{"formula": "PdCu5Sn2", "sg": "Pmm2", "xc": "PET-OMat-S (machine-learned potential)", "cell volume per atom [Å3/atom]": 14.8}
{"formula": "Sc2MgSnO6", "sg": "P-6m2", "xc": "DFT-PBEsol", "theoretical VBM–CBM gap [eV]": 1.31}
{"formula": "Lu2PdGa8", "sg": "P4/mmm", "xc": "PW91", "formation enthalpy [eV/atom]": -0.48}
{"formula": "Ba2GaFeO4F2", "sg": "I4/mmm", "xc": "DFT-PBE", "net magnetization [Bohr magnetons per atom]": 0.43}
{"formula": "YScSi2O7", "sg": "C2", "case": "+1% uniaxial strain along [100]", "xc": "DFT-PBEsol", "remark": "without LO-TO splitting", "highest Γ-point phonon frequency [cm^-1]": 1036}
{"formula": "In2Al3As5", "sg": "R3m", "case": "+3% biaxial strain in the (0001) plane", "xc": "HSEsol", "theoretical VBM–CBM gap [eV]": 1.34}
{"formula": "TaMoCo6", "sg": "P4/mmm", "xc": "DFT (LDA)", "remark": "doubtful", "formation enthalpy [eV/atom]": -0.24}
{"formula": "AlBN2", "sg": "Cm", "case": "+0.8% (100) biaxial strain", "xc": "PET-MAD-S 1.6 (machine-learned potential)", "cell volume per atom [Å3/atom]": 9.0}
{"formula": "AuInSeTe", "sg": "P3m1", "xc": "SevenNet-l3i5 (machine-learned potential)", "formation enthalpy [eV/atom]": -0.22}
{"formula": "NaFeN", "sg": "P63mc", "xc": "DFT-PBE", "remark": "without LO-TO splitting", "highest Γ-point phonon frequency [cm^-1]": 669}
{"formula": "MnZnCl2Br2", "sg": "C2/m", "xc": "DFT-r2SCAN", "maximum atom-resolved spin moment [μB]": 4.472}
{"formula": "La2CoP2Se", "sg": "P-6m2", "xc": "DFT (LDA)", "net magnetization [Bohr magnetons per atom]": 0.50}
{"formula": "Sn3CdO4", "sg": "C2/m", "xc": "vdW-DF-C09", "cell volume per atom [Å3/atom]": 16.1}
{"formula": "Cu2Sb2Te5", "sg": "P-3m1", "xc": "PBE+D3(BJ)", "lattice parameter along the a axis [angstrom]": 4.035, "length of lattice vector c [angstrom]": 16.27, "crystal density [g/cm3]": 7.299, "average distance from each atom to its closest neighbor [angstrom]": 2.842}
{"formula": "B6P5N", "sg": "Cm", "case": "applied [100]–[010] shear of +4.5%", "xc": "DFT-r2SCAN", "average distance from each atom to its closest neighbor [angstrom]": 1.797, "d_min(B–first shell) [angstrom]": 1.621, "longest B–neighbour distance in the first coordination sphere [angstrom]": 1.940}
{"formula": "nickeline (nickel arsenide)", "case": "2.5 GPa", "xc": "DFT-PBE", "cell volume per atom [Å3/atom]": 14.3, "observed": "NiAs (P63/mmc) at ambient pressure: volume = 14.07 Å³/atom (diffraction)"}
{"formula": "Zn2SSe", "sg": "Pmn21", "case": "-0.8% biaxial strain in the (010) plane", "xc": "PBE+D3(BJ)", "theoretical direct band gap [eV]": 1.599}
{"formula": "cubic argentous oxide", "case": "-1.6% (001) biaxial strain", "xc": "DFT-PBEsol", "crystal density [g/cm3]": 7.408, "average distance from each atom to its closest neighbor [angstrom]": 2.037, "d_min(O–first shell) [angstrom]": 2.037, "longest O–neighbour distance in the first coordination sphere [angstrom]": 2.037, "strain component in the direction normal to (001) [%]": 3.120, "observed": "unstrained Ag2O (Pn-3m): density = 7143 kg/m³ (290 K)"}
{"formula": "Mo2ReS5Se", "case": "atomically thin sheet, εxx = +2%, other strain components zero, x ∥ shortest lattice vector", "xc": "WC", "theoretical VBM–CBM gap [eV]": 0.00}
{"formula": "HfSSe", "sg": "P3m1", "case": "+3% (0001) biaxial strain, out-of-plane dimension fixed", "xc": "r²SCAN+D3(BJ)", "average distance from each atom to its closest neighbor [angstrom]": 2.614, "d_min(Se–first shell) [angstrom]": 2.674, "longest Se–neighbour distance in the first coordination sphere [angstrom]": 2.688}
{"formula": "Ti2Rh5Co2Al5", "sg": "P4mm", "xc": "SevenNet-l3i5 (machine-learned potential)", "remark": "without LO-TO splitting", "highest Γ-point phonon frequency [cm^-1]": 377}
{"formula": "ordered AlAs0.75Sb0.25", "sg": "Cm", "case": "-0.5% (010) biaxial strain", "xc": "DFT-PBE", "directionally averaged hole effective mass (harmonic mean) [m_0]": 0.218, "E(ε) − E(0) [meV per atom]": 0.541, "average in-plane stress (tensile positive) [GPa]": -0.662}
{"formula": "KCrW2O8", "sg": "C2/m", "xc": "PBE+U", "lattice parameter along the a axis [angstrom]": 9.420, "lattice parameter b [angstrom]": 5.849, "length of lattice vector c [angstrom]": 7.822, "β (conventional cell) [deg]": 91.30}
{"formula": "Zr2Nb3N5", "sg": "R-3m", "case": "20 GPa", "xc": "DFT-PBE", "cell volume per atom [Å3/atom]": 10.6}